Calculated properties

We ran PET-OMat-S (machine-learned potential) on ScPdSn2 [P4/nmm] and found that its c44 is 30.58 GPa, its ν (Hill average) is 0.322, its polycrystalline P-wave velocity is 3.794 km s⁻¹, its transverse acoustic velocity v_T in polycrystalline form is 1.945 km s⁻¹ and its elastic Debye temperature θ_D is 234.0 K.
Experiment gives unstrained SrFeO3 (perovskite, Pm-3m) an ordered moment of 2.7 μB (for Fe, 77 K, helical spin structure). When cubic SrFeO₃ (+2% biaxial strain parallel to (111), zero out-of-plane strain) is calculated with HSE06, the average DOS within approximately ±0.2 eV of the Fermi level is 0.070 states/eV per atom, the near-E_F spin polarization is 99.99 % and the maximum local spin moment is 3.732 μB.
We ran r2SCAN on BaLiSeF [P4/nmm] and found that its atomic volume is 21.5 Å3/atom.
Experiment gives NiSeO4 (Cmcm) a volume of 11.58 Å³/atom (diffraction). We ran HSE06 on NiSeO₄ [Cmcm] (remark: not the ground state) and found that its atomic volume is 11.9 Å3/atom.